First-principles data

Hf3CN2 [I4/mmm] by DFT-LDA → N(E) within ~0.2 eV of EF 0.236 states/eV per atom
TaPt2Al [P4/mmm, #123] by HISS → calculated VBM–CBM gap 0.00 eV
Sb [I4/mmm, #139] by HSE → calculated VBM–CBM gap 0.00 eV; vs measured: Sb (amorphous): band gap = 0.1 eV
8H-ZnS [P63mc, #186], +1.6% biaxial strain parallel to (11-20) by HSE → calculated smallest direct gap 3.210 eV; vs measured: unstrained ZnS (8H, P63mc): band gap = 3.83 eV
K2SrCd2S4 [C2/m, #12] by r²SCAN (remark: doubtful) → hole conductivity effective mass (directional harmonic mean) 1.064 m₀
Tl3PS3 [R3m, #160] by r²SCAN → E_f -0.44 eV/atom
chalcopyrite CuGaS2 [I-42d, #122], (001) in-plane biaxial strain of +1.5%, no out-of-plane cell relaxation by HSE (remark: without LO-TO splitting) → ω_max(Γ) 349 cm^-1; vs measured: unstrained CuGaS2 (chalcopyrite, I-42d): highest zone-centre phonon = 372 cm⁻¹ (Raman spectroscopy)
CdLa3Y2 [P4/mmm, #123] by r²SCAN → N(E) within ~0.2 eV of EF 1.387 states/eV per atom, ħω_p (directional average) 3.014 eV, in-plane Drude plasma frequency 3.501 eV, c-axis Drude plasma frequency 1.653 eV, product of resistivity and electron mean free path, averaged over directions 16.33 10⁻¹⁶ Ω m², basal-plane ρλ 12.78 10⁻¹⁶ Ω m²